According to GGA-PBE, Ga₂AlPAs₂ [I4̄m2, #119] (+1% biaxial strain in the (001) plane) has a volume of 23 Å³ per atom. At the SCAN level, In₂TeS [Ima2, #46] shows a calculated smallest direct gap of 0.190 eV. At the DFT-LDA level, MoVS₄ [P6̄m2, #187] shows a density of states within about 0.2 eV of the Fermi level of 0.514 states/eV per atom and a largest spin moment on one atom of 0.002 μB. According to GGA-PBEsol, Nb6As5P [C2] (+3% biaxial strain in the (001) plane) has a longest distance from As to its first shell of neighbours of 2.706 Å and a strain normal to the (001) plane of -1.170 %. According to r2SCAN+rVV10, ScB₂N₃ [Cmcm, #63] has a volume of 9 Å³ per atom. At the PET-OMat-S (machine-learned potential) level, MoP [P-6m2] (+2.4% biaxial strain in the (0001) plane) (remark: without LO-TO splitting) shows a highest zone-center phonon of 388 cm⁻¹. As measured, unstrained MoP (P-6m2) has a highest zone-centre phonon of 409 cm⁻¹ (single crystal, Raman at room temperature). According to GGA-PBEsol, InGaNSb [R3m, #160] (+0.8% biaxial strain in the (10-10) plane) has a volume of 22 Å³ per atom. According to HSE06@PBE, WMoSeTe₃ [P3m1, #156] (at 3 GPa) has a calculated band gap of 0.8 eV. According to DFT-LDA, PtSiCSn [R3m, #160] (at 16 GPa) (remark: doubtful: the gap is so narrow that the bands may be crossed or inverted) has a calculated smallest direct gap of 0.087 eV. According to GGA-PBE, an isolated sheet of IrRuCl₆ has a work function of 5.9 eV. At the revPBE level, fluorite-type cobalt disilicide [Fm3̄m, #225] (+0.5% biaxial strain in the (001) plane) shows a volume of 13 Å³ per atom. Experiment gives unstrained CoSi2 (Fm-3m) a volume of 12.87 Å³/atom (diffraction). According to LAK, Pt₂Si₃ [P6₃/mmc, #194] has a density of states within about 0.2 eV of the Fermi level of 0.254 states/eV per atom. At the PET-OMAD-S (machine-learned potential) level, wurtzite SiGe [P6₃mc, #186] (+2.4% biaxial strain in the (11-20) plane, other dimensions held) shows a lowest optical phonon at the zone centre (negative if imaginary) of 75.76 cm⁻¹. At the GGA-PBEsol level, barium tellurite [P2₁/m, #11] (remark: without LO-TO splitting) shows a highest zone-center phonon of 728 cm⁻¹. When it is measured, the highest zone-centre phonon is 750 cm⁻¹ (infrared absorption). At the GGA-PBEsol level, BaSrHf2O6 [P4/mmm] (+1.5% biaxial strain in the (001) plane) shows a volume of 14 Å³ per atom. At the r2SCAN+D3(BJ) level, indium metal [C2/m, #12] shows a density of states within about 0.4 eV of the Fermi level of 0.446 states/eV per atom.